Calculated properties

Q: What does r²SCAN+D3(BJ)-ATM give for the (11-20) surface of RbScS2 (space group R-3m) (9.5 Å film)?
A: The calculated electronic band gap is 1.97 eV.

Task: estimate the r²SCAN+SOC result for the (100) surface of Sc2Pd2Sn (space group P4/mbm) (15.0 Å film).
Answer: calculated electronic band gap 0.00 eV

Task: estimate the HSE result for Mg6PtGa2 (space group P-62m).
Answer: calculated electronic band gap 0.00 eV

Q: What does mBEEF give for the (110) surface of Ba₂SrSeO₆ (space group Fm3̄m) (8.8 Å film)?
A: The calculated electronic band gap is 2.02 eV.

Task: estimate the r²SCANh result for ordered Mg₀.₆Cd₀.₂Hg₀.₂Se₀.₂Te₀.₈ (space group P1).
Answer: calculated electronic band gap 2.29 eV

Q: What does evGW@r²SCAN give for K₂HfH₄F₂ (space group Amm2)?
A: The calculated electronic band gap is 7.01 eV.

Task: estimate the HSEsol result for the (010) surface of RuSbAs (space group P21/c) (6.4 Å film).
Answer: calculated electronic band gap 0.59 eV

Q: What does BEEF-vdW give for Zr₅TiN (space group Cm)?
A: The calculated electronic band gap is 0.00 eV.

Q: What does HSE03+SOC give for an ultrathin sheet of WReSSe₃ (space group Pmn2₁) (2 layers)?
A: The calculated electronic band gap is 0.00 eV.

Task: estimate the HSE result for the (100) surface of Ag₂CuPS₄ (space group I4̄) (8.3 Å film).
Answer: calculated electronic band gap 2.51 eV

Q: What does HSE give for Ca₂LaFe₃O₉ (space group P3̄m1)?
A: The calculated electronic band gap is 0.00 eV.

Q: What does r²SCAN50 give for Mg₄CdBeS₃Te₃ (space group Cm)?
A: The calculated electronic band gap is 5.06 eV.

Task: estimate the r²SCAN+D3(BJ) result for an ultrathin sheet of 3R-tungsten disulfide (space group R3m) (2 layers).
Answer: calculated electronic band gap 1.49 eV
In experiments on WS2 (R3m), the optical gap is 2.02 eV (film, 1 layer, photoluminescence band centre).

Q: What does r²SCAN give for ordered Cs₂La₂Bi₂Se₀.₅S₀.₅ (space group Cmmm)?
A: The calculated electronic band gap is 0.00 eV.

Task: estimate the HSE result for KLiMgO₂ (space group C2/m).
Answer: calculated electronic band gap 5.09 eV

Task: estimate the HISS result for Cs₃Cl₂Br (space group P3̄m1).
Answer: calculated electronic band gap 6.18 eV

Task: estimate the v2-sregTM result for Cu₂MoSe₄ (space group P4̄2m).
Answer: calculated electronic band gap 0.78 eV

Q: What does HSE give for the (10-10) surface of Ca2RhAl3 (space group P63/mmc) (14.4 Å film)?
A: The calculated electronic band gap is 0.00 eV.

Q: What does HSE give for the (010) surface of Ti₂V₂C₃ (space group C2/m) (7.5 Å film)?
A: The calculated electronic band gap is 0.00 eV.

Q: What does BEEF-vdW give for Ti₂MnFe (space group Fm3̄m)?
A: The calculated electronic band gap is 0.00 eV.

Task: estimate the r²SCAN result for InBiS₂ (space group P2₁/m).
Answer: calculated electronic band gap 0.00 eV

Task: estimate the HSE result for RuRhCr₂P₄ (space group Pm) (remark: not the ground state; doubtful: the cell isn't fully relaxed).
Answer: calculated electronic band gap 0.00 eV

Q: What does HSE give for the (100) surface of tetragonal double perovskite Cs₂AgAuCl₆ (3.6 Å film)?
A: The calculated electronic band gap is 2.54 eV.

Q: What does rMS-RPBEl give for the (110) surface of Ti3FeRh2 (space group P4/mmm) (6.2 Å film)?
A: The calculated electronic band gap is 0.00 eV.